Calculated properties

According to HSE06@PBE, a 2D sheet of gallium(II) sulfide (GaS) (uniaxial Δa/a_0 = -0.8%, with a the shortest lattice vector) has a calculated E_gap of 3.51 eV.
At the HSEsol level, trigonal InGaN₂ (indium gallium nitride) in P3m1 shows a calculated E_gap of 1.21 eV. In experiments on In0.5Ga0.5N (alloy, wurtzite, P63mc), the band gap is 1.75 eV (film, 295 K, optical absorption).
At the HSEsol level, orthorhombic GaB₃N₂As₂ in Pmm2 (4 GPa) shows a calculated E_gap of 0.72 eV.
According to PBE, Sr2TiZrO6 in Fm-3m has a calculated E_gap of 2.43 eV.
According to PW91+SOC, a 2D sheet of indium monoselenide (InSe) has a calculated E_gap of 1.76 eV.
According to HSE06@PBE, InGa3Al2N6 in P3m1 (-0.75% biaxial strain in the (0001) plane) has a calculated E_gap of 2.17 eV.
At the r2SCAN level, tetragonal KLaSn₂O₆ (potassium lanthanum tin oxide) in I4̄2m shows a calculated E_gap of 2.42 eV.
According to PBEsol, tetragonal C₃Si in P4̄m2 has a calculated E_gap of 1.15 eV.
According to PBEsol, PbSrHfTiO6 in Pmm2 has a calculated E_gap of 2.40 eV.
According to HSE06, monoclinic antimony selenide (Sb₂Se₃) in C2/m (remark: doubtful: the step to a band edge, which was taken from another method's bands, may not hold here) has a calculated E_gap of 0.54 eV. Experimentally, Sb2Se3 (phase not stated) has a band gap of 1.2 eV (direct, approximate).
According to PBEsol, cubic CaMgPt₆O₈ (calcium magnesium platinum oxide) in Pm3̄ has a calculated E_gap of 0.00 eV.
At the HSE06@PBE level, a 2D sheet of Sn₂CO₂ (ε_biax = +1.5% in plane) shows a calculated E_gap of 2.10 eV.
According to AM05, Pd in Fm-3m (-2% biaxial strain in the (001) plane) has a calculated E_gap of 0.00 eV. Measurements on unstrained Pd (Fm-3m) find a band gap of 0 eV (a metal, no gap).
According to HSE06@PBE, trigonal KZnLuH₆ (potassium zinc lutetium hydride) in P3m1 has a calculated E_gap of 2.03 eV.
At the HSE06@PBE level, alarsite (aluminum arsenate) shows a calculated E_gap of 6.20 eV.
According to AM05, orthorhombic strontium stannate (SrSnO₃) in Imma (+2.4% [100] uniaxial strain) has a calculated E_gap of 1.29 eV. In experiments on SrSnO3 (Pnma), the optical gap is 3.88 eV (298 K, direct allowed, undoped sample, UV-visible absorption).
At the HSE06+D3(BJ) level, tetragonal ZnSc₂SiO₆ in I4/m (8 GPa) shows a calculated E_gap of 3.65 eV.
At the PBE level, tetragonal Ca₂TiGeN₄ in I4̄ ((001) biaxial strain, ε = -2%) shows a calculated E_gap of 2.67 eV.
According to WC, cubic tungsten trioxide (WO₃) in Pm3̄m ((110) biaxial strain, ε = +1.6%) has a calculated E_gap of 0.37 eV. Experiment gives unstrained WO3 (P21/c) a band gap of 2.6 eV.
At the PBE level, cubic SrBaTi₂O₆ (strontium barium titanium oxide) in Fm3̄m shows a calculated E_gap of 1.79 eV. Measurements on Ba0.5Sr0.5TiO3 (alloy, Pm-3m) find an optical gap of 3.96 eV (film).
At the PBEsol+D3(BJ) level, monoclinic Si₃Ge₃N₈ in Pm shows a calculated E_gap of 3.27 eV.
According to HSE06@PBE, tetragonal Ga₂S₂Te in I4₁md (+3.6% biaxial (001) strain at constant perpendicular cell length) has a calculated E_gap of 2.92 eV.
At the PBEsol level, rhombohedral KAsCO in R3m shows a calculated E_gap of 2.77 eV.
At the r2SCAN level, orthorhombic SrNiOS in Pmmm shows a calculated E_gap of 0.00 eV.